{"formula": "Ru₂PAs", "sg": "Pmc2₁", "case": "+4.5% shear strain between [010] and [001]", "xc": "DFT-PBE", "N(E) within ~0.2 eV of EF [states/eV per atom]": 0.548, "strain energy per atom [meV/atom]": 5.992, "shear stress τ [GPa]": 2.860}
{"formula": "L12 trinickel aluminide", "case": "at 4 GPa", "experimental value": "Ni3Al (cubic Cu3Au type (L1_2), Pm-3m) at ambient pressure: ordered moment 0.075 μB (for Ni, magnetisation)", "xc": "DFT-PBEsol", "N(E) within ~0.2 eV of EF [states/eV per atom]": 0.897, "average electron speed at the Fermi level [10⁵ m/s]": 2.396, "spin polarisation in the vicinity of the Fermi level [%]": -36.92, "largest local spin magnetic moment μ_spin [μ_B]": 0.233, "Drude plasma energy ħω_p averaged over directions [eV]": 4.450, "product of resistivity and electron mean free path, averaged over directions [10⁻¹⁶ Ω m²]": 9.348}
{"formula": "γ-FeTiH₂", "sg": "Cmmm", "case": "-1.6% biaxial strain in the (001) plane", "xc": "DFT-PBE", "N(E) within ~0.2 eV of EF [states/eV per atom]": 0.680, "largest local spin magnetic moment μ_spin [μ_B]": 0.000, "strain energy per atom [meV/atom]": 3.255, "⟨σ∥⟩ (tension positive) [GPa]": -5.310}
{"formula": "CoLaO₂S", "sg": "Pmm2", "xc": "DFT-PBE", "N(E) within ~0.2 eV of EF [states/eV per atom]": 0.593, "spin polarisation in the vicinity of the Fermi level [%]": -20.74, "largest local spin magnetic moment μ_spin [μ_B]": 0.369}
{"formula": "Hf2VRh", "sg": "P4/mmm", "xc": "WC", "N(E) within ~0.2 eV of EF [states/eV per atom]": 1.046, "average electron speed at the Fermi level [10⁵ m/s]": 3.218}
{"formula": "Sn₈AuPd", "sg": "C222", "case": "+1.5% biaxial strain in the (001) plane, other dimensions held", "xc": "DFT-PBEsol", "remark": "doubtful", "N(E) within ~0.2 eV of EF [states/eV per atom]": 0.430, "strain energy per atom [meV/atom]": 4.661}
{"formula": "TeSe₃", "sg": "P4/mmm", "xc": "DFT (r2SCAN)", "remark": "doubtful", "N(E) within ~0.2 eV of EF [states/eV per atom]": 0.504}
{"formula": "IrRuGeSi", "sg": "P4mm", "case": "+1% biaxial strain in the (001) plane", "xc": "DFT (r2SCAN)", "N(E) within ~0.2 eV of EF [states/eV per atom]": 0.477, "average electron speed at the Fermi level [10⁵ m/s]": 4.849, "strain energy per atom [meV/atom]": 3.308, "⟨σ∥⟩ (tension positive) [GPa]": 3.472}